DFT-PBE gives a TlCsClBr(1 1 0) slab [No. 99] (film thickness 3.4 Å) a γ_surf of 0.09 J/m2.
PBE+D4 predicts that ordered GaSe0.5S0.5 [No. 12] (remark: doubtful: it includes the strain energy of another functional's geometry) has a formation enthalpy of -0.62 eV/atom.
DFT-r2SCAN gives Al6PAs5 [Pm] a formation enthalpy of -0.65 eV/atom.
PBE+rVV10L gives MoTaSSe3 [No. 156] a density of states N(E) averaged over approximately EF ± 0.4 eV of 0.359 states/eV per atom.
DFT (LDA) gives a (11-20)-oriented film of LuB2 (thickness ≈ 10 Å, Zr substituted for the outermost Lu) a work function Φ of 4.11 eV.
DFT-PBEsol predicts that a neutral Ge vacancy (V_{Ge}) (9-fold site) in ordered Pd2Ge0.5Si0.5 [No. 174] (cell size N_atoms = 36) has a mean outward displacement of first-shell atoms from the defect site of -0.100 Å and a maximum host-atom displacement Δr_max of 0.164 Å.
PBE+D3(BJ) predicts that Pt3Te2 [No. 139] has a computed bandgap energy of 0.00 eV.
DFT (LDA) predicts that a neutral Mo vacancy (V_{Mo}) in double perovskite MoZnBa2O6 (40-atom cell, μi = μi(pure element)) (remark: doubtful: it includes the strain energy of another functional's geometry) has an E_f of 16.46 eV.
DFT-PBE gives the (11-20) surface of trigonal BaSi2 [P-3m1] (10.2 Å film) a work function Φ of 3.04 eV.
In the lab, bulk ZnS (6H, P63mc) shows a band gap of 3.84 eV. HSE06@PBE predicts that a 6H-ZnS(10-10) slab [No. 186] (film thickness 7.8 Å) has a computed direct band gap of 1.992 eV.
DFT-PBE predicts that Pb incorporated on the In sublattice (Pb_{In}) (site 3 of 3) in ordered In0.6Ga0.2Al0.2P [No. 160] (11.1% Pb-doped) has a computed maximum bandgap in the neighbourhood of the Fermi energy of 0.643 eV and a computed HOMO-LUMO gap of 0.000 eV.
PET-OMat-S (machine-learned potential) predicts that an ordered FeSe0.5Te0.5(11-20) slab [No. 187] (film thickness 8.0 Å) has a γ_surf of 0.15 J/m2.
SCAN gives ordered Na0.5Li0.5O4Cl [No. 38] (remark: doubtful: the cell isn't fully relaxed) an atomic volume of 12.1 Å3/atom.
PET-OMat-S (machine-learned potential) gives neutral Sn on the Bi site (Sn_{Bi}) (next to 1 Sn and 3 Zn) in Bi2SnZn [No. 160] (28-atom cell, μi = μi(pure element)) an E_f of 0.23 eV.
DFT-r2SCAN predicts that Ag incorporated on the Mg sublattice (Ag_{Mg}) in Mg2BaP2 [No. 164] (1/12 substitution) has an a of 4.353 Å, a c-axis lattice parameter of 7.606 Å, an average of the 4 shortest interatomic distances from the doping site of 2.670 Å and a lattice volume change on a per-atom basis of -0.336 %.
PBE0 predicts that ordered Ge1.5Si1.5N4 [No. 44] has a computed maximum bandgap in the neighbourhood of the Fermi energy of 4.233 eV and a computed HOMO-LUMO gap of 4.233 eV.
DFT-r2SCAN predicts that a tetragonal Al3Zr(1 0 0) slab (film thickness 4.0 Å) has a γ_surf of 1.80 J/m2.
PET-OMat-S (machine-learned potential) predicts that ordered Hf0.5Zr0.25Ti0.25N [No. 10] has a bulk modulus K of 244 GPa.
optB88-vdW gives an atomically thin sheet of SnNbS3Se [No. 8] (layer count 1) a computed bandgap energy of 0.00 eV.
As measured, CrTe2 (P-3m1) has a saturation moment per atom of 0.7 μB (magnetisation). DFT (LDA) gives 1T-CrTe2 a net magnetization of 0.79 μ_B/atom.
DFT-HSE06 predicts that SnSi2Ge3 [I-4m2] has a computed direct band gap of 0.873 eV.
DFT-r2SCAN gives K2Sb2Al2O7 [No. 164] a computed maximum bandgap in the neighbourhood of the Fermi energy of 3.853 eV and a computed HOMO-LUMO gap of 3.853 eV.
DFT-r2SCAN gives a (010)-oriented film of NiPdGeSi (thickness: approx. 12 Å, indexing: ordered cell, substitution: Pt for outermost Ge) a density of states N(E) averaged over approximately EF ± 0.2 eV of 0.495 states/eV per atom.
rev-vdW-DF2 predicts that ordered Hf0.6Zr0.4S2 [No. 12] has a formation enthalpy of -1.73 eV/atom.
DFT-PBEsol gives Ge2SnN4 [No. 160] an elastic stiffness constant C44 of 114.1 GPa, a highest Γ-point phonon frequency of the simulation cell of 841.5 cm⁻¹, a νH of 0.247, a calculated Vickers hardness (empirical relation) of 18.89 GPa, a longitudinal wave velocity of the polycrystalline aggregate of 7.368 km s⁻¹ and a polycrystalline shear wave velocity of 4.271 km s⁻¹.
DFT-PBE gives the (010) surface of Al2GeSiO7 [Cm] (11.8 Å film) an ionization potential of 7.09 eV.
DFT (LDA) gives a neutral Au vacancy (V_{Au}) (site 3 of 3) in Sn6CuAu5 [No. 164] (cell size N_atoms = 36) (remark: doubtful) a density of states N(E) averaged over approximately EF ± 0.4 eV of 0.356 states/eV per atom.
DFT-r2SCAN predicts that a NiPtGeSi(0 1 0) slab [No. 11] (film thickness 3.6 Å) has a γ_surf of 1.14 J/m2.
DFT-PBE predicts that H incorporated on the F sublattice (H_{F}) in CrF3 [No. 167] (1/24 substitution) has a substitutional energy of 4.14 eV.
PET-OMat-S (machine-learned potential) predicts that GaAl2P2As [No. 44] has an atomic volume of 21.7 Å3/atom.
Experimentally, LaSO (Cmce) has a volume of 19.43 Å³/atom (diffraction). SevenNet-l3i5 (machine-learned potential) predicts that LaSO [No. 64] has an atomic volume of 19.7 Å3/atom.
DFT-r2SCAN predicts that As incorporated on the Ge sublattice (As_{Ge}) (site 2 of 2) in ordered Ge0.2Si0.8 [No. 8] (1/6 substitution) has an a of 6.697 Å, a unit-cell edge length b of 3.873 Å, a c-axis lattice parameter of 15.95 Å, an average of the 4 shortest interatomic distances from the doping site of 2.421 Å and a lattice volume change on a per-atom basis of -0.327 %.